ordered Hf₀.₅Ti₀.₅O₂ in Pc, no. 7
functional: PBE
remark: doubtful: it includes the strain energy of another functional's geometry
formation enthalpy: -3.43 eV per atom
experiment: HfTiO4 (orthorhombic alpha-PbO2 type, disordered, Pbcn): formation enthalpy -2034 kJ/mol (powder, 298 K, oxide-melt solution calorimetry with tabulated oxide enthalpies)